Simulation summary

yttrium tantalum oxide YTaO4 (Pbcn) | r²SCAN | calculated bandgap: 3.8 eV [lab value: YTaO4 (P2/c): optical gap 5.1 eV (at an unstated temperature, from absorption and luminescence, on a powder)]
chromium cobalt phosphide CrCoP (Pnma) | PBEsol | total magnetic moment per atom: 0.5 μB/atom
Pt2HfSSe5, 2D sheet | PW91 (remark: doubtful) | ionization potential: 5.5 eV
Al2SbAs (F-43m) | PBE (remark: doubtful: it includes the strain energy of another functional's geometry) | ΔE relative to the P-4m2 configuration: 6.174 meV/atom
defect chalcopyrite Ga2ZnSe4 (I-4) | HSE06@PBE | calculated lowest direct band-gap energy E_dir: 2.360 eV [lab value: band gap 2.2 eV (defect chalcopyrite, 298 K, approximate)]
rock-salt NaH | PBE+D3(BJ) | volume: 13 Å^3/atom [lab value: volume 14.53 Å³/atom (diffraction)]
Li2Ga intermetallic (P63/mmc), at the lattice parameters of Ti2Ga | r²SCAN | D(E) averaged from about 0.2 eV below to about 0.2 eV above EF: 0.317 states/eV per atom
tin oxide SnO2 (Fd-3m) | PBEsol | calculated bandgap: 1.6 eV [lab value: SnO2 (phase not stated): band gap 3.6 eV (bulk, approximate)]
scandium calcium hafnium oxide Sc2CaHfO6 (R3) | SevenNet-l3i5 (machine-learned potential) | polycrystalline shear modulus in the Voigt-Reuss-Hill approximation: 67.85 GPa | VRH Young's modulus: 176.8 GPa | elastic stiffness c11: 270.5 GPa | elastic stiffness c12: 130.8 GPa | elastic stiffness c13: 90.92 GPa | elastic stiffness c33: 205.6 GPa
aluminum indium nitride Al2InN3 (Cmc21), (001) in-plane biaxial strain of +3%, no out-of-plane cell relaxation | MACE-MPA-0 (machine-learned potential) (remark: without LO-TO splitting) | highest-frequency Γ mode without LO–TO splitting: 649 cm^-1
Mg2CdZn5O8 (Cm) | LDA | electron effective mass m*: 0.20 m_e
lead titanium tin oxide Pb2TiSnO6 (P4/mmm) | WC | hole conductivity effective mass (directional harmonic mean): 0.515 m_e
zirconium tungsten telluride ZrWTe4 (P2/m) | r2SCAN+rVV10 | D(E) averaged from about 0.2 eV below to about 0.2 eV above EF: 0.593 states/eV per atom
tantalum vanadium sulfide TaVS5 (I4mm) | PBE | cell length a: 6.329 Å | c: 11.19 Å | ρ_calc: 2.907 g/cc | average distance from each atom to its closest neighbor: 2.240 Å | shortest V–neighbor distance in the first coordination shell: 2.192 Å | longest center-to-vertex distance in the V coordination polyhedron: 2.258 Å
indium scandium aluminum nitride InSc2AlN4 (P-4m2), -0.75% uniaxial strain parallel to [100] | MACE-MPA-0 (machine-learned potential) | volume: 14 Å^3/atom
VOTe (Pmn21), at the lattice parameters of VOSe | r2SCAN+rVV10 | D(E) averaged from about 0.2 eV below to about 0.2 eV above EF: 0.419 states/eV per atom | spin polarisation near the Fermi level: 52.81 % | largest on-site spin moment: 1.860 μB
ZrSeTe, 2D sheet, in-plane uniaxial ε = +0.8%, ⊥ shortest lattice translation | PBE | D(E) averaged from about 0.2 eV below to about 0.2 eV above EF: 0.259 states/eV per atom
CrTi3CN3 (Cm), -2% uniaxial strain parallel to [001] | CHGNet 0.3.0 (machine-learned potential) | energy relative to the unstrained structure: 2.040 meV/atom | uniaxial stress σ (positive in tension): -3.433 GPa
WZ GaAs | PBEsol | average distance from each atom to its closest neighbor: 2.461 Å | cell length a: 4.011 Å | c: 6.607 Å | average Ga-site bond length (4 nearest neighbors): 2.463 Å [lab value: a = 3.989, c = 6.564 Å (powder)]
AgNaB2Se4 (I422), pressurized to 8 GPa | WC | calculated bandgap: 0.7 eV
Ag2CuIn intermetallic (P4/mmm) | TPSS | D(E) averaged from about 0.2 eV below to about 0.2 eV above EF: 0.284 states/eV per atom | ⟨vF⟩: 11.66 10⁵ m/s
silver chromium selenide AgCrSe2 (R3m), (0001) in-plane biaxial strain of +1%, no out-of-plane cell relaxation | PBE | calculated bandgap: 0.4 eV [lab value: unstrained AgCrSe2 (ordered layered phase, R3m): band gap 0.5 eV (single crystal, optical conductivity from reflectivity)]
lithium copper sulfide LiCuS (P63/mmc), (0001) in-plane biaxial strain of +3%, no out-of-plane cell relaxation | PBE+D3 | hole conductivity effective mass (directional harmonic mean): 0.265 m_e | energy relative to the unstrained structure: 20.16 meV/atom | average in-plane stress (tensile positive): 6.839 GPa
ilmenite-type SnMgO3 (R-3) | r²SCAN | hole conductivity effective mass (directional harmonic mean): 1.833 m_e
lanthanum scandium oxide LaScO3 (P3m1) | HSE06 | calculated lowest direct band-gap energy E_dir: 5.213 eV [lab value: LaScO3 (Pnma): band gap 6.0 eV (onset of optical conductivity)]
15R-ZnS, -2.4% uniaxial strain parallel to [11-20] | mBJ | hole conductivity effective mass (directional harmonic mean): 0.636 m_e [lab value: unstrained ZnS (phase not stated): hole mass 0.59 m_e]
sodium yttrium nickel silicide NaYNi4Si2 (P-6m2) | PET-OMat-S (machine-learned potential) | polycrystalline shear modulus in the Voigt-Reuss-Hill approximation: 35.01 GPa | VRH Young's modulus: 88.37 GPa | elastic stiffness c11: 184.2 GPa | elastic stiffness c12: 67.18 GPa | elastic stiffness c13: 16.86 GPa | elastic stiffness c33: 70.07 GPa
BaLaCo2O6 (P4/mmm), spins alternating (001) planes | LDA+U (remark: doubtful) | total magnetic moment per atom: 0.0 μB/atom [lab value: Ba0.5La0.5CoO3 (P4/mmm): saturation moment per atom 0.3 μB (5 K, SQUID magnetometry)]
CsMnBO3 (P213) | r²SCAN | largest on-site spin moment: 4.540 μB
ordered AlP0.375As0.625 (Cm), ordered, space group Cm, 33% unlike pairs | PET-MAD-S 1.6 (machine-learned potential) | enthalpy of formation: -0.7 eV per atom
In2Sc2BN5 (Cm) | PBE (remark: doubtful: it includes the strain energy of another functional's geometry) | enthalpy of formation: -0.5 eV per atom
thallium copper zirconium nitride TlCuZrN2 (P-4m2) | HSE06 | calculated lowest direct band-gap energy E_dir: 0.185 eV